When mitrofanovite Pt3Te4 (R-3m) (+3% biaxial strain in the (0001) plane) is calculated with r2SCAN+rVV10, the DOS near E_F (about ±0.2 eV) is 0.328 states/eV per atom, the energy relative to the unstrained structure is 23.48 meV/atom and the mean in-plane normal stress in the tension-positive convention is 5.259 GPa. When FeCoPtNi (No. 47) ((001) in-plane biaxial strain of -1%) is calculated with PET-OMat-S (machine-learned potential), the energy relative to the unstrained structure is 2.197 meV/atom and the mean in-plane normal stress in the tension-positive convention is -2.898 GPa. When HfVNbN3 (No. 44) (at 16 GPa) is calculated with PBEsol, the length of lattice vector a is 3.006 angstrom, the cell parameter along the b axis is 4.264 angstrom, the unit-cell parameter c is 9.143 angstrom, the density is 10.32 g/cc, the average distance from each atom to its closest neighbor is 2.088 angstrom and the average distance from the V site to its 6 nearest neighbors is 2.117 angstrom. When Cs3GaP2 (No. 15) is calculated with WC, the calculated minimum direct band gap is 1.189 eV. We ran PBEsol on ScZnInO4 (R3m) and found that its C13 is 95.64 GPa, its C33 is 225.4 GPa and its C44 is 52.18 GPa. We ran PBEsol on Y2InGaO6 (No. 187) ((0001) in-plane biaxial strain of -2%) and found that its mean atomic volume is 12.9 Å^3/atom. We ran r2SCAN on ScNbO4 (No. 65) (sheared by +2.25% between the [001] and [100] axes) and found that its hole effective mass m_h* harmonically averaged over directions is 2.177 m0. We ran MACE-MPA-0+D3(BJ) (machine-learned potential) on ZnSnO2 (No. 99) (remark: without LO-TO splitting) and found that its highest Γ-point phonon frequency is 532 cm^-1. We ran PBEsol on Co2Ni2SiGe3 (No. 6) (uniaxial strain ε = -2% along [010]) and found that its mean atomic volume is 12.5 Å^3/atom. When Ga6AlSb7 (R3m) is calculated with r2SCAN (remark: doubtful: it includes the strain energy of another functional's geometry), the formation energy per atom is -0.23 eV/atom. We ran PBE on La3AgSiS7 (P63) and found that its mean atomic volume is 23.2 Å^3/atom. As measured, La3AgSiS7 (P63) has a volume of 22.67 Å³/atom (293 K, diffraction). We ran PBE+D3(BJ) on CdHgH3F (No. 38) and found that its hole effective mass m_h* harmonically averaged over directions is 0.482 m0. We ran HSE06@PBE on a sheet of BiInSeTe2 (remark: doubtful) and found that its electron affinity (EA) is 4.63 eV. We ran LDA on BaPbZr2O6 (No. 25) and found that its mean atomic volume is 14.2 Å^3/atom. When greenockite (CdS) is calculated with LDA (remark: doubtful), the average ε_∞ is 6.640 and the polarization-averaged long-wavelength refractive index is 2.577. When it is measured, the electronic permittivity is 5.32 and the refractive index is 2.529 (wurtzite). When RbSO2F (No. 11) (+2% (001) biaxial strain, out-of-plane dimension fixed) is calculated with SevenNet-0 (machine-learned potential), the energy relative to the unstrained structure is 1.617 meV/atom and the mean in-plane normal stress in the tension-positive convention is 0.595 GPa.